With PBEsol, we obtain for Sr$_{3}$Ga (Fm$\bar{3}$m, No. 225) a DOS within ~0.2 eV of E$_{F}$ of 0.815 states/eV per atom, a ⟨v$_{F}$⟩ of 3.377 10⁵ m/s, a Voigt–Reuss–Hill shear modulus of 5.65 GPa, a modulus of elasticity (Hill average) of 15.32 GPa, an elastic modulus C$_{11}$ of 19.89 GPa and an elastic modulus C$_{12}$ of 16.47 GPa.

With MACE-MPA-0 (machine-learned potential), we obtain for Ba$_{2}$SbNbO$_{6}$ (Amm2, No. 38) a mean atomic volume of 16.0 A^3/atom.

With LDA, we obtain for Cu3Au-type PdCu$_{3}$ (+2% (001) biaxial strain) (remark: doubtful) a ⟨v$_{F}$⟩ of 7.182 10⁵ m/s.

With r2SCAN, we obtain for ScGaO$_{3}$ (Cm, No. 8) ((010) biaxial strain, ε$_{∥}$ = -2.4%, ε$_{⊥}$ = 0) a mean NN distance of 1.917 angstrom, a minimum first-shell distance around Ga of 1.852 angstrom and a longest Ga bond length in the first coordination shell of 2.125 angstrom.

With PBEsol, we obtain for Mg$_{2}$Cu$_{3}$Zn (R$\bar{3}$m, No. 166) a calculated energy gap of 0.00 eV.

With LAK, we obtain for MoCu$_{2}$Al (F$\bar{4}$3m, No. 216) (using the NiCu$_{2}$Al cell parameters) a DOS within ~0.2 eV of E$_{F}$ of 0.350 states/eV per atom, a ⟨v$_{F}$⟩ of 5.168 10⁵ m/s and an electron spin polarization in an energy window around E$_{F}$ of -23.02 %.

With r2SCAN, we obtain for B2 TaMo (remark: doubtful: the average over energy may be far from the value at the Fermi level itself, and can even change the other way) a DOS within ~0.4 eV of E$_{F}$ of 0.761 states/eV per atom.

Calculations on Mg$_{2}$SnSiN$_{4}$ (I$\bar{4}$, No. 82) with r2SCAN yield a frequency of the lowest Γ-point optical mode (negative values denote imaginary frequencies) of 235.5 cm^-1, an average high-frequency dielectric constant of 4.807, a directionally averaged long-wavelength refractive index of 2.193 and a birefringence Δn (n$_{e}$ − n$_{o}$) of 0.083.

Calculations on CoNiSi$_{2}$ (Pmm2, No. 25) with r2SCAN yield a magnetic moment per atom of 0.11 μ_B/atom.

With HSE06@PBE, we obtain for trigonal Se (-1.5% [11$\bar{2}$0] uniaxial strain) a calculated energy gap of 1.47 eV. In experiments on unstrained Se (hexagonal selenium, P3121), the band gap is 1.8 eV (quoted experimental value).

Calculations on CuSe (P4/nmm) (+1.6% uniaxial strain along [110]) with LDA yield a calculated energy gap of 0.00 eV.

With PBEsol, we obtain for Cd$_{2}$STe (P$\bar{4}$m2, No. 115) an elastic modulus C$_{33}$ of 61.36 GPa, an elastic modulus C$_{44}$ of 20.30 GPa, a Voigt-Reuss-Hill Poisson ratio ν$_{VRH}$ of 0.362, an isotropic aggregate V$_{P}$ of 3.593 km s⁻¹, a speed of sound (shear waves, polycrystal) of 1.668 km s⁻¹ and a Debye temperature derived from elastic moduli of 182.2 K.

With PBE, we obtain for Al$_{5}$InN$_{6}$ (P$\bar{3}$m1, No. 164) a calculated direct gap E$_{g}$,dir of 3.543 eV.

Calculations on a sheet of HfPtSe4 with PBEsol yield an E$_{vac}$ − E$_{VBM}$ of 5.07 eV.

With LDA, we obtain for ZnSnO$_{3}$ (R3m, No. 160) (+2.4% (0001) biaxial strain) (remark: without LO-TO splitting) a highest Γ-point phonon frequency of 574 cm^-1.

With LDA, we obtain for SrPbAsI (Pmm2, No. 25) (at a pressure of 0.5 GPa) (remark: doubtful: the gap is so narrow that the bands may be crossed or inverted) a calculated energy gap of 0.05 eV.